Calculated properties

With DFT (PBE), we obtain for L21 Ni<sub>2</sub>MnIn a formation energy of -0.07 eV per atom. As measured, it has a formation enthalpy of -98 kJ/mol (give or take 0.021, by direct reaction calorimetry). With r²SCAN+rVV10, we obtain for Ca2ThHfAs4 (space group P2/m) a formation energy of -1.44 eV per atom. With DFT (r2SCAN), we obtain for Li<sub>15</sub>Cu<sub>8</sub>Si<sub>8</sub> (space group F-43m, No. 216) a formation energy of -0.26 eV per atom. Calculations on HfCuSiAs (space group P4/nmm, No. 129) with DFT (r2SCAN) yield a formation energy of -0.59 eV per atom. Calculations on BaMg<sub>2</sub>Cd<sub>2</sub> (space group P4/nmm, No. 129) with DFT (r2SCAN) yield a formation energy of -0.20 eV per atom. With DFT (r2SCAN), we obtain for Ca(N<sub>3</sub>)Cl (space group P2<sub>1</sub>/m, No. 11) a formation energy of -0.94 eV per atom. With vdW-DF-cx, we obtain for LiRhH (space group P4/mmm) a formation energy of -0.15 eV per atom. Calculations on Sr<sub>2</sub>ZnN<sub>2</sub> (space group I4/mmm, No. 139) with r²SCAN+rVV10 yield a formation energy of -0.77 eV per atom. With DFT (r2SCAN), we obtain for Cs<sub>2</sub>HgCl<sub>4</sub> (space group P2<sub>1</sub>/c, No. 14) a formation energy of -1.68 eV per atom. Calculations on cubic antiperovskite Ca<sub>3</sub>SnN with r²SCAN+rVV10 yield a formation energy of -0.99 eV per atom. Calculations on Na<sub>6</sub>As<sub>2</sub>S<sub>7</sub> (space group R3, No. 146) with DFT (r2SCAN) yield a formation energy of -0.95 eV per atom. With r²SCAN+rVV10, we obtain for elpasolite-type K<sub>2</sub>NaGaF<sub>6</sub> (space group Fm-3m, No. 225) a formation energy of -3.13 eV per atom. With DFT (r2SCAN), we obtain for PdPtS<sub>2</sub> (space group P4<sub>2</sub>/m, No. 84) a formation energy of -0.49 eV per atom. With DFT (r2SCAN), we obtain for K2VO2(BO3) (space group Pm) a formation energy of -2.39 eV per atom. With r²SCAN+rVV10, we obtain for Ba<sub>4</sub>As<sub>2</sub>O (space group I4mm, No. 107) a formation energy of -1.81 eV per atom. With DFT (PBEsol), we obtain for LiRuGa<sub>2</sub> (space group Fm-3m, No. 225) a formation energy of -0.35 eV per atom.